DFT results

crystal	symmetry	functional	result	measured
BO5PYb	P3221	r2SCAN + spin-orbit coupling	SOC-induced valence-band spin splitting 2 meV; spin splitting of the conduction band 0.00 meV	-
SrIn2SnCl6	R3	r2SCAN+rVV10 shifted to the HSE06 gap	no(589 nm) 2.14; index of refraction for c-polarized light (589 nm) 2.26	-
CeNiO8V2	P-3m1	HSE06	largest sphere-integrated Ni moment magnitude 1.72 μ_B	-
Ni2Se2TaTe	P21/m	r2SCAN+rVV10	⟨q_Bader⟩(Ni) -0.01 e; ⟨q_Bader⟩(Ta) 1.56 e; ⟨q_Bader⟩(Te) -0.30 e; ⟨q_Bader⟩(Se) -0.62 e	-
kappa-AsHf9Mo4	-	r2SCAN	electronic density of states N(EF) with SO coupling 0.52 per eV per atom	-
AgAuPd6	C2/m	r2SCAN	44 component of the elastic stiffness tensor in Voigt notation 73.6 GPa; 55 component of the elastic stiffness tensor in Voigt notation 42.3 GPa; 66 component of the elastic stiffness tensor in Voigt notation 72.1 GPa; 15 component of the elastic stiffness tensor in Voigt notation -20.5 GPa; 25 component of the elastic stiffness tensor in Voigt notation -1.6 GPa; 35 component of the elastic stiffness tensor in Voigt notation 24.4 GPa	-
ScNiSi3	Cmmm	r2SCAN	absolute value of the nuclear quadrupole coupling constant of nickel 7.00 MHz; highest Ni NQR frequency 3.50 MHz	-
FeLaMnSi2	I-4m2	r2SCAN	V/N 17.7 A^3/atom	-
Al2Au2Sr	I4/mmm	r2SCAN	ΔHf -0.70 eV atom⁻¹	-
Co2Ni3Pt3	Pmmm	r2SCAN	electronic density of states N(EF) with SO coupling 0.86 per eV per atom; atomization energy per atom with SOC 4.90 eV atom⁻¹	-
CaLaP2Pd5	P4/mmm	r2SCAN	electron occupation of the 5d subshell per lanthanum atom 2.1; band center ε_5d − EF of occupied La states -3.48 eV; electron occupation of the 4f subshell per lanthanum atom 0.2; band center ε_4f − EF of occupied La states -2.77 eV; electron occupation of the 4d subshell per palladium atom 9.4; band center ε_4d − EF of occupied Pd states -3.25 eV	-
Cu7Ga5Zr	Imm2	r2SCAN	worst-axis resistivity scaling figure of merit ρ0 × λ 18.7 ×10⁻¹⁶ Ω m²	-
O2Zr	C2/m	r2SCAN	theoretical minimum direct band gap 5.19 eV	O2Zr (monoclinic, P21/c): smallest direct gap = 5.3 eV (electron energy loss spectroscopy)
Mg3Pd2In2	R-3m	r2SCAN	absolute value of the nuclear quadrupole coupling constant of indium 272 MHz; highest In NQR frequency 45.4 MHz	-
CK2NiO7P	P21/m	r2SCAN+U	magnetic moment 0.00 μ_B/atom	-
AsGa2Ta5	Fmmm	r2SCAN	absorptive part ε2 of the interband dielectric function averaged from 800 to 2500 nm 37	-